| Formula | Space group | expt. | Functional | Result |
|---|---|---|---|---|
| C12H12I3N2Sb | No. 2 | - | HSE06 | calculated band-gap energy 2.92 eV |
| rock-salt LaO | No. 225 | - | r²SCAN | cell volume per atom 17.1 Å^3/atom |
| La2IrPdAu | No. 129 | - | r²SCAN | cell volume per atom 24.2 Å^3/atom |
| Na2CdSnSe4 | I-4 | - | r²SCAN with spin–orbit coupling | VB spin splitting 6 meV; valence-band linear Rashba/Dresselhaus spin-splitting coefficient 0.16 eV Å; conduction-band spin splitting Δc 0.00 meV |
| Zr4Ru2Rh | No. 166 | - | r²SCAN | optical absorption per unit volume of a small spherical particle in water between 400 and 700 nm 13 μm²/μm³; optical absorption per unit volume of a small spherical particle in water between 700 and 1350 nm 5.2 μm²/μm³ |
| Nb2W3 | No. 139 | - | r²SCAN | calculated band-gap energy (incl. SOC) 0.00 eV |
| LaMgAl | No. 189 | - | r²SCAN | quasi-static Q_LSPR (−ε1/ε2) at 633 nm 0.37; total solar absorptance of an opaque surface 38 %; luminous transmittance of a 10 nm thick film 20 %; width of the hyperbolic region 0.00 eV; ⟨ε2^inter⟩ (800–2500 nm) 42 |
| CrPS | No. 198 | - | r²SCAN shifted to the HSE06 gap | long-wavelength refractive index 3.40; ε∞ 11.5; RI at 589 nm 4.03; photon energy hν at the 1 per micron onset of direct absorption 2.43 eV; calculated energy difference ΔE (absorption onset minus band gap) 0.22 eV; photon energy hν at the 10 per micron onset of direct absorption 2.54 eV |
| Sc5Sb | P-62m | - | r²SCAN | mean Sc Bader volume 20.1 Å3; mean Sb Bader volume 39.3 Å3 |
| BaC2O4·2H2O | No. 14 | - | r²SCAN+rVV10 | average QTAIM charge of Ba 1.70 e; average QTAIM charge of H 0.63 e; average QTAIM charge of C 1.74 e; average QTAIM charge of O -1.28 e |
| Mn2Pt9Bi | P4/mmm | - | r²SCAN | electronic density of states N(EF) with SO coupling 0.65 per eV per atom |
| Yb3AuIn3Ge2 | No. 189 | volume 22.77 Å³/atom (293 K, diffraction) | r²SCAN | cell volume per atom 22.8 Å^3/atom |
| CoSb3 | Im-3 | - | r²SCAN | energy separation between the two highest valence bands 0.63 eV |
| Mg2ZrCu | No. 99 | - | r²SCAN | reflectance dip wavelength 620 nm; R at the reflectance dip 52 % |
| Fe2CoSi | No. 71 | - | r²SCAN | iron 3d density of states at the Fermi energy per eV per iron atom 0.43; cobalt 3d density of states at the Fermi energy per eV per cobalt atom 0.42; silicon 3p density of states at the Fermi energy per eV per silicon atom 0.20 |
| Y2Mg3Au4 | No. 164 | - | r²SCAN | cell volume per atom 21.0 Å^3/atom |
| PrHo3S6 | No. 11 | - | r²SCAN | shear elastic modulus 37.6 GPa; modulus of elasticity in tension 97.3 GPa; Poisson's ratio (μ) 0.29; calculated density 5.84 g/cm³; modulus of hydrostatic compression 78.2 GPa; A^U 0.23 |
| CsPuNbO6 | Imma | - | r²SCAN | cell volume per atom 17.3 Å^3/atom |
| HfRh2Ir | No. 123 | - | r²SCAN | reflectance dip wavelength 500 nm; R at the reflectance dip 37 % |
| MoFe4 | No. 87 | - | r²SCAN | cell volume per atom 12.4 Å^3/atom |
| Ti3VIr | Pm-3m | - | r²SCAN | shortest Ti–Ir distance 2.66 angstrom; shortest Ti–V distance 2.73 angstrom; minimum Ti–Ti interatomic distance 2.80 angstrom |
| ThIBr | P21/m | - | r²SCAN+rVV10 | cell volume per atom 33.0 Å^3/atom |
| TlIrH2Cl8 | P-1 | - | r²SCAN+rVV10 | hydrogen 1s band centre (filled states only, valence band top at zero) -6.37 eV; n(Cl 3p) per atom summed over filled states 5.3; chlorine 3p band centre (filled states only, valence band top at zero) -3.19 eV |
| CaLa2Ir2 | No. 127 | - | r²SCAN | calcium 3d density of states at the Fermi energy per eV per calcium atom 0.22; lanthanum 5d density of states at the Fermi energy per eV per lanthanum atom 0.32; lanthanum 4f density of states at the Fermi energy per eV per lanthanum atom 0.025; iridium 5d density of states at the Fermi energy per eV per iridium atom 0.20 |
| (H3O)SO3Cl | No. 62 | - | r²SCAN | r²SCAN energy gap without spin-orbit interaction 5.14 eV |
| Ag2RhV2Se6 | No. 2 | - | r²SCAN | Vzz(Ag) -18.3 ×10²¹ V/m²; asymmetry parameter η of the Ag EFG tensor 0.01; Vzz(Rh) -6.99 ×10²¹ V/m²; asymmetry parameter η of the Rh EFG tensor 0.72; Vzz(V) 3.50 ×10²¹ V/m²; asymmetry parameter η of the V EFG tensor 0.26 |
| SrPd2AsH | No. 63 | - | r²SCAN | n(Pd 4d) per atom summed over filled states 9.4; centre of gravity of the occupied Pd 4d states with respect to the Fermi energy -3.15 eV; n(As 4s) per atom summed over filled states 1.7; centre of gravity of the occupied As 4s states with respect to the Fermi energy -11.61 eV; n(As 4p) per atom summed over filled states 3.9; centre of gravity of the occupied As 4p states with respect to the Fermi energy -3.75 eV |
| ZnFe2(SO4)4·14H2O | P-1 | - | r²SCAN+U+rVV10 | average QTAIM charge of Zn 1.47 e; average QTAIM charge of Fe 2.06 e; average QTAIM charge of H 0.65 e; average QTAIM charge of S 4.09 e; average QTAIM charge of O -1.34 e |
| La8Ag2Zn | C2/m | - | r²SCAN | width of the hyperbolic region 0.00 eV; ⟨ε2^inter⟩ (800–2500 nm) 52 |
| ScPoI | No. 59 | - | r²SCAN+rVV10 | cell volume per atom 34.8 Å^3/atom |
| LiInPaBr6 | No. 163 | - | r²SCAN+rVV10 shifted to the HSE06 gap | n(E ⊥ c) at 589 nm 1.91; real part of the refractive index for E ∥ c at 589 nm 1.92 |
| Ag2AuPSe4 | I-4 | - | r²SCAN+rVV10 | band gap pressure coefficient 34.7 meV/GPa; calculated ∂Eg/∂(ln V) -2.06 eV; calculated volume deformation potential of the minimum direct band gap -2.02 eV; modulus of hydrostatic compression 59.5 GPa |